Simulation summary

According to DFT (PBE), WRe [No. 221] (at 16 GPa) has a lattice constant a of 3.099 Å, a density of 20.64 g/cm³, a mean distance to the nearest neighbour of 2.684 Å and a shortest distance from W to another atom of 2.684 Å. At the DFT (PBE) level, CsAgF3 perovskite [I4/mcm] shows a lattice constant a of 6.583 Å, a lattice constant c of 8.748 Å, a density of 5.218 g/cm³, a mean distance to the nearest neighbour of 2.331 Å, a shortest distance from Cs to its first shell of neighbours of 3.203 Å and a longest distance from Cs to its first shell of neighbours of 3.291 Å. When CsAgF3 (I4/mcm) is measured, a = 6.489, c = 8.52 Å (tetragonal distorted perovskite). At the DFT (LDA) level, SnGe2SiO8 [No. 35] shows a lattice constant a of 6.179 Å, a lattice constant b of 6.289 Å, a lattice constant c of 5.811 Å, a density of 6.178 g/cm³ and a mean distance to the nearest neighbour of 1.834 Å. According to PBE+D3(BJ), VSn2S3Se3 [No. 156] (-3% biaxial strain in the (0001) plane) has a lattice constant a of 3.508 Å, a lattice constant c of 17.91 Å, a density of 5.406 g/cm³, a mean distance to the nearest neighbour of 2.546 Å, a shortest distance from S to its first shell of neighbours of 2.541 Å and a longest distance from S to its first shell of neighbours of 2.545 Å. According to DFT (PBE), TiPt2NiSi4 [Pm] has a lattice constant a of 5.510 Å, a lattice constant b of 3.510 Å, a lattice constant c of 6.124 Å, a density of 8.542 g/cm³, a mean distance to the nearest neighbour of 2.428 Å and a β of the conventional cell of 90.82 °. At the DFT (PBEsol) level, HfNiSi2 [Pmn21] (+1.5% biaxial strain in the (001) plane) shows a lattice constant a of 3.888 Å, a lattice constant b of 5.700 Å, a lattice constant c of 5.069 Å, a density of 8.673 g/cm³, a mean distance to the nearest neighbour of 2.456 Å and a shortest distance from Ni to its first shell of neighbours of 2.381 Å. According to DFT (r2SCAN), CuScSiO4 [No. 24] (at 3 GPa) has a lattice constant a of 6.089 Å, a lattice constant b of 6.739 Å, a lattice constant c of 7.654 Å, a density of 4.242 g/cm³ and a mean distance to the nearest neighbour of 1.741 Å. At the DFT (PBEsol) level, Co2PAs [No. 26] (-2.4% biaxial strain in the (001) plane) shows a lattice constant a of 3.255 Å, a lattice constant b of 5.510 Å, a lattice constant c of 5.247 Å, a density of 7.896 g/cm³, a mean distance to the nearest neighbour of 2.224 Å and a shortest distance from As to its first shell of neighbours of 2.274 Å. According to DFT (PBE), TiWO5 [No. 31] (+1% uniaxial strain along [010]) has a lattice constant a of 3.798 Å, a lattice constant b of 3.979 Å, a lattice constant c of 12.62 Å, a density of 5.426 g/cm³, a mean distance to the nearest neighbour of 1.803 Å and a shortest distance from O to its first shell of neighbours of 1.682 Å. At the DFT (PBEsol) level, W5Ni [No. 65] (at 7.5 GPa) shows a lattice constant a of 3.199 Å, a lattice constant b of 12.77 Å, a lattice constant c of 4.293 Å, a density of 18.52 g/cm³ and a mean distance to the nearest neighbour of 2.622 Å. At the DFT (PBE) level, Tm4Ni2InGe4 [No. 12] shows a lattice constant a of 15.34 Å, a lattice constant b of 4.201 Å, a lattice constant c of 6.974 Å and a β of the conventional cell of 108.6 °. According to DFT (PBEsol), NiAs-type PtSn has a lattice constant a of 4.125 Å, a lattice constant c of 5.441 Å, a density of 13.00 g/cm³ and a mean distance to the nearest neighbour of 2.731 Å. As measured, it has a = 4.103, c = 5.428 Å (NiAs type) and a density of 13.18 g/cm³ (niggliite, nickeline group). At the PBE+U level, GdSBr [No. 14] shows a lattice constant a of 6.953 Å, a lattice constant b of 6.968 Å, a lattice constant c of 6.907 Å and a β of the conventional cell of 100.2 °. According to DFT (PBE), CoCrSi2 [No. 4] has a lattice constant a of 4.560 Å, a lattice constant b of 4.450 Å, a lattice constant c of 4.564 Å, a density of 5.992 g/cm³, a mean distance to the nearest neighbour of 2.305 Å and a β of the conventional cell of 90.23 °. According to DFT (PBEsol), TaCrN2 [No. 123] (+1.5% biaxial strain in the (001) plane) has a lattice constant a of 3.073 Å, a lattice constant c of 4.204 Å, a density of 10.91 g/cm³, a mean distance to the nearest neighbour of 2.102 Å, a shortest distance from N to its first shell of neighbours of 2.102 Å and a longest distance from N to its first shell of neighbours of 2.173 Å. According to rVV10, TiReTe4 [No. 187] (at 3 GPa) has a lattice constant a of 3.685 Å, a lattice constant c of 13.18 Å, a density of 7.979 g/cm³, a mean distance to the nearest neighbour of 2.754 Å and a mean distance from the Ti site to its 6 nearest neighbours of 2.779 Å. According to DFT (PBEsol), Al2PAs [No. 115] (-1% uniaxial strain along [110]) has a lattice constant a of 3.930 Å, a lattice constant c of 11.18 Å, a density of 3.075 g/cm³, a mean distance to the nearest neighbour of 2.404 Å, a shortest distance from P to its first shell of neighbours of 2.382 Å and a longest distance from P to its first shell of neighbours of 2.382 Å. At the DFT (PBEsol) level, Mg3Cd2ZnSe6 [No. 1] (Cm order with 50% unlike pairs) shows a lattice constant a of 4.201 Å, a lattice constant b of 8.037 Å, a lattice constant c of 9.983 Å, a density of 4.428 g/cm³ and a mean distance to the nearest neighbour of 2.537 Å. According to DFT (PBEsol), Na2Ge2Se5 [No. 63] has a lattice constant a of 13.32 Å, a lattice constant b of 13.38 Å, a lattice constant c of 10.98 Å, a density of 3.980 g/cm³, a mean distance to the nearest neighbour of 2.491 Å and a shortest distance from Se to its first shell of neighbours of 2.304 Å. Experimentally, Na2Ge2Se5 (Cmcm) has a = 13.507, b = 13.363, c = 11.034 Å (diffraction, on the paper's own axes). Experimentally, Na2Ge2Se5 (orthorhombic, first modification) has a density of 4.07 g/cm³ (X-ray density). According to DFT (LDA), Pt6Li6Zn2SnGe [No. 42] has a lattice constant a of 8.563 Å, a lattice constant b of 11.03 Å, a lattice constant c of 9.440 Å, a density of 11.43 g/cm³ and a mean distance to the nearest neighbour of 2.571 Å. At the DFT (PBE) level, Al2InGaO6 [R3] (-1% biaxial strain in the (0001) plane) shows a lattice constant a of 5.019 Å, a lattice constant c of 13.58 Å, a density of 5.626 g/cm³, a mean distance to the nearest neighbour of 1.916 Å, a shortest distance from Al to its first shell of neighbours of 1.877 Å and a longest distance from Al to its first shell of neighbours of 2.003 Å. According to DFT (PBEsol), LaCu4Ni [No. 65] (-2% biaxial strain in the (001) plane) has a lattice constant a of 4.969 Å, a lattice constant b of 8.637 Å, a lattice constant c of 4.061 Å, a density of 8.607 g/cm³, a mean distance to the nearest neighbour of 2.543 Å and a shortest distance from Cu to its first shell of neighbours of 2.476 Å. At the DFT (PBE) level, NiAu2InSn [No. 156] shows a lattice constant a of 4.496 Å, a lattice constant c of 5.891 Å, a density of 11.05 g/cm³, a mean distance to the nearest neighbour of 2.748 Å, a shortest distance from Au to its first shell of neighbours of 2.738 Å and a longest distance from Au to its first shell of neighbours of 3.295 Å. At the PBE+D3(BJ) level, W3MoS8 [Pmm2] (-0.5% biaxial strain in the (010) plane) shows a lattice constant a of 3.137 Å, a lattice constant b of 12.14 Å, a lattice constant c of 5.434 Å, a density of 7.257 g/cm³, a mean distance to the nearest neighbour of 2.401 Å and a shortest distance from W to its first shell of neighbours of 2.397 Å.